First-principles data

Compound; Space group; Theory; Energy of formation [eV per atom]; measured
iridium(IV) sulfide; Pnma, #62; SCAN; -0.5; formation enthalpy -133.1 kJ/mol (orthorhombic, 298 K)
hexagonal PtSn; -; rev-vdW-DF2; -0.6; formation enthalpy -117 kJ/mol (NiAs type, 298 K)
tetragonal thallium monosulfide; I4/mcm, #140; r2SCAN+rVV10, corrected for spin-orbit coupling; -0.3; formation enthalpy -52.72 kJ/mol (298 K)
RhSn2; I4/mcm; rev-vdW-DF2; -0.4; -
selenium(IV) chloride; C2/c, #15; vdW-DF3-opt2; -0.5; formation enthalpy -188.3 kJ/mol (298 K)
YGG garnet; -; r2SCAN+D3; -2.9; -
scacchite (manganese dichloride); R-3m, #166; vdW-DF3-opt2; -1.2; formation enthalpy -112 kcal/mol (298 K)
titanic chloride; P2_1/c, #14; vdW-DF2; -1.9; -
bixbyite indium sesquioxide; -; LAK; -2.0; formation enthalpy -930.9 kJ/mol (298 K)
LiSrBO3; P2_1/c, #14; revPBE+D3; -2.7; -
α-iron tetraphosphide; -; PBE; -0.4; -
α-aluminium hydride; -; r2SCAN; -0.1; formation enthalpy -11 kJ/mol
cubic calcium zirconium oxide; Pm-3m, #221; PBEsol; -3.2; CaZrO3 (Pnma): formation enthalpy -1767 kJ/mol (298 K, Kubaschewski's thermochemical tables)
β-yttrium trifluoride; -; r2SCAN+rVV10; -4.5; formation enthalpy -1718.8 kJ/mol (298 K)
klockmannite copper monoselenide; P6_3/mmc, #194; B3LYP; -0.2; formation enthalpy -39.5 kJ/mol (powder, 298.15 K, calorimetry)
inverse spinel ferrous orthotitanate; Imma, #74; revPBE; -1.7; Fe2TiO4 (spinel, Fd-3m): formation enthalpy -356 kcal/mol (298 K)